Simulation summary

With DFT-PBEsol, we obtain for CsRbH$_2$ (P4/mmm, No. 123) a static ε$_r$ of 13.2.
With DFT-PBEsol, we obtain for KO$_3$Br (P2$_1$/m, No. 11) (in the unit cell of KO$_3$Cl) a static ε$_r$ of 5.2. Measurements on unstrained KO3Br (R3m) find a static permittivity of 7.3 (298 K, at 2 MHz).
With DFT-PBEsol, we obtain for Ga$_2$Al$_2$AsSb$_3$ (C2, No. 5) (remark: doubtful) a static ε$_r$ of 16.5.
With DFT-r2SCAN, we obtain for Na$_2$Ge$_4$O$_9$ (Pca2$_1$, No. 29) a static ε$_r$ of 9.1.
With DFT-r2SCAN, we obtain for Y2Ge2O7 (P43212) a static ε$_r$ of 10.8.
Calculations on ZnSc$_2$SnO$_6$ (R3, No. 146) with DFT-PBEsol yield a static ε$_r$ of 17.6.
Calculations on CuBiO2 (P21/m) with DFT-PBEsol (remark: doubtful) yield a static ε$_r$ of 25.7.
With DFT-PBEsol, we obtain for Ba$_2$SrBr$_6$ (P-62m, No. 189) a static ε$_r$ of 10.8.
Calculations on Al$_2$PAs (Pmn2$_1$, No. 31) (ε_[010] = -1.2%, uniaxial) with DFT-PBEsol yield a static ε$_r$ of 11.1.
Calculations on 3C-SiC (F-43m, No. 216) (+1% (111) biaxial strain) with DFT-PBEsol yield a static ε$_r$ of 10.5. When unstrained SiC (3C, F-43m) is measured, the static permittivity is 9.7 (300 K).
Calculations on TlNa$_4$Cl$_5$ (Immm, No. 71) with DFT-PBEsol yield a static ε$_r$ of 10.2.
Calculations on LiBGeO$_4$ (I-4, No. 82) (-0.5% (110) biaxial strain) with DFT-PBEsol yield a static ε$_r$ of 6.5. Experimentally, unstrained LiBGeO4 (I-4) has a static permittivity of 6.28 (polycrystal, 97% dense, Hakki-Coleman microwave resonator).
With DFT-PBEsol, we obtain for ScGaAlN3 (P3m1) (+5.4% shear strain between [0001] and [11-20]) a static ε$_r$ of 51.7.
Calculations on wurtzite CdS (P6$_3$mc, No. 186) (+2% (10-10) biaxial strain) with DFT-PBEsol (remark: doubtful) yield a static ε$_r$ of 10.0. When unstrained CdS (P63mc) is measured, the static permittivity is 9.53 (single crystal, SAW substrate).
Calculations on SnSiO$_4$ (F-43m, No. 216) with DFT-PBEsol yield a static ε$_r$ of 4.4.
With DFT-PBEsol, we obtain for Na$_3$BrI$_2$ (Imm2, No. 44) a static ε$_r$ of 4.2.
With DFT-r2SCAN, we obtain for Ti$_2$N$_2$S (Cmc2$_1$, No. 36) (+2% [001] uniaxial strain, lateral dimensions fixed) a static ε$_r$ of 14.0.
With DFT-PBEsol, we obtain for tetragonal SrC$_2$ a static ε$_r$ of 9.8.
With r2SCAN+D4, we obtain for C$_{18}$H$_4$F$_4$N$_4$Te$_4$ (P-1, No. 2) (remark: doubtful) a static ε$_r$ of 5.0.
With DFT-PBEsol, we obtain for double perovskite Ba$_2$UZnO$_6$ (+1.5% (001) biaxial strain) a static ε$_r$ of 28.2.
With DFT-PBEsol, we obtain for ScTaO$_4$ (Cmmm, No. 65) (ε_[010] = -1%, uniaxial) a static ε$_r$ of 84.3.
With DFT-PBEsol, we obtain for Be3Zn3SeTe5 (P3m1) (remark: doubtful) a static ε$_r$ of 9.7.
With DFT-PBEsol, we obtain for Ti$_2$SiGeO$_8$ (I-4m2, No. 119) a static ε$_r$ of 29.0.
Calculations on LiGaCl$_3$Br (P1, No. 1) with DFT-PBEsol yield a static ε$_r$ of 4.3.